DFT results

At the r2SCAN level, Zr$_{2}$Ir$_{3}$CuSi$_{4}$ (P$\bar{4}$m2, No. 115) (+3% isotropic strain within the (001) plane) shows a volume of 16 Å³/atom. At the PBEsol level, Cu2Sb-type MnAlGe (P4/nmm) shows a volume of 14 Å³/atom. Measurements on it find a volume of 15.15 Å³/atom (diffraction). At the PBEsol level, stannite Ag2ZnSiSe4 (I-42m) shows a volume of 24 Å³/atom. At the HSE06 level, V$_{3}$Nb$_{7}$ (C2/m, No. 12) shows a volume of 17 Å³/atom. At the BEEF-vdW level, FeAg2ZnO4 (P2/m) (spins parallel) shows a volume of 13 Å³/atom. At the MACE-MPA-0 (machine-learned potential) level, NbVNi$_{6}$ (P$\bar{6}$m2, No. 187) shows a volume of 12 Å³/atom. At the r2SCAN level, BaYMn$_{4}$P$_{4}$ (P4/mmm, No. 123) (under an applied pressure of 3 GPa) shows a volume of 16 Å³/atom. At the HSE06 level, Cd4HgSe2Te3 (R3m) (+1.2% uniaxial strain along [11-20]) shows a volume of 33 Å³/atom. According to r2SCAN, Na$_{2}$AgBiS$_{4}$ (P2, No. 3) has a volume of 22 Å³/atom. According to PET-OMAD-S (machine-learned potential), Zr$_{2}$TaNbGe$_{2}$ (Immm, No. 71) (+2.4% isotropic strain within the (001) plane) has a volume of 19 Å³/atom. At the r2SCAN0 level, CrNiF$_{6}$ (R$\bar{3}$, No. 148) (-2% isotropic strain within the (0001) plane) shows a volume of 11 Å³/atom. According to PBEsol, SrN$_{6}$ (P2$_{1}$/m, No. 11) has a volume of 14 Å³/atom. According to HSE06, Zr8Ru3Pd (P4/mmm) has a volume of 19 Å³/atom. According to PBEsol, manganese mononitride (I4/mmm, No. 139) (-2% isotropic strain within the (100) plane) has a volume of 8 Å³/atom. At the PBEsol level, Ag$_{9}$Zn (Pmmm, No. 47) shows a volume of 16 Å³/atom. According to PBEsol, TeSe$_{2}$ (P4$_{1}$2$_{1}$2, No. 92) has a volume of 29 Å³/atom. At the rVV10 level, 1T-niobium(IV) selenide (uniaxial strain ∥ [1$\bar{1}$00]: +2.4%) shows a volume of 23 Å³/atom. Experiment gives unstrained NbSe2 (P-6m2) a volume of 22.24 Å³/atom (diffraction). At the r2SCAN level, SbAl4N2As3 (I-4m2) shows a volume of 18 Å³/atom. At the r2SCAN level, stannic sulfide (Fd$\bar{3}$m, No. 227) (under an applied pressure of 3 GPa) shows a volume of 22 Å³/atom. According to r2SCAN+rVV10, Ni$_{6}$Al$_{5}$Ga (Cmmm, No. 65) has a volume of 12 Å³/atom. According to HSE06, Ni$_{3}$Co$_{3}$Ga$_{2}$ (Pmmm, No. 47) (+3.6% isotropic strain within the (001) plane) (remark: doubtful: it relaxed to a cell whose proportions differ from the given one's by over 8%) has a volume of 12 Å³/atom. According to PET-OMAD-S (machine-learned potential), B$_{8}$P$_{6}$SbAs (Amm2, No. 38) has a volume of 12 Å³/atom. According to PET-MAD-S 1.6 (machine-learned potential), RbNaCu$_{4}$Cl$_{4}$I$_{2}$ (Pm, No. 6) has a volume of 26 Å³/atom. At the HSE06 level, Cr$_{6}$InP (Pm$\bar{3}$, No. 200) shows a volume of 12 Å³/atom. According to rVV10, C$_{4}$N$_{5}$S$_{3}$ (P$\bar{1}$, No. 2) has a volume of 14 Å³/atom. When it is measured, the volume is 14.26 Å³/atom (293 K, diffraction). According to r2SCAN-L, HfTa$_{2}$SiC$_{4}$ (P3m1, No. 156) has a volume of 14 Å³/atom. At the MACE-MPA-0 (machine-learned potential) level, In2Sc3Ga2N7 (I4mm) shows a volume of 12 Å³/atom. According to r2SCAN+rVV10, PbTi$_{4}$O$_{9}$ (C2, No. 5) has a volume of 14 Å³/atom. According to LAK, scheelite-type calcium molybdenum oxide (I4$_{1}$/a, No. 88) (+1.6% isotropic strain within the (100) plane) has a volume of 13 Å³/atom. When unstrained CaMoO4 (I41/a) is measured, the volume is 12.98 Å³/atom (diffraction). According to Stillinger-Weber (force field), Hg$_{2}$STe (R3m, No. 160) has a volume of 29 Å³/atom. At the r2SCAN level, magnesium indate (Cmce, No. 64) shows a volume of 12 Å³/atom. At the PET-MAD-S 1.6 (machine-learned potential) level, HgCd$_{3}$S$_{3}$Te (R3m, No. 160) shows a volume of 28 Å³/atom.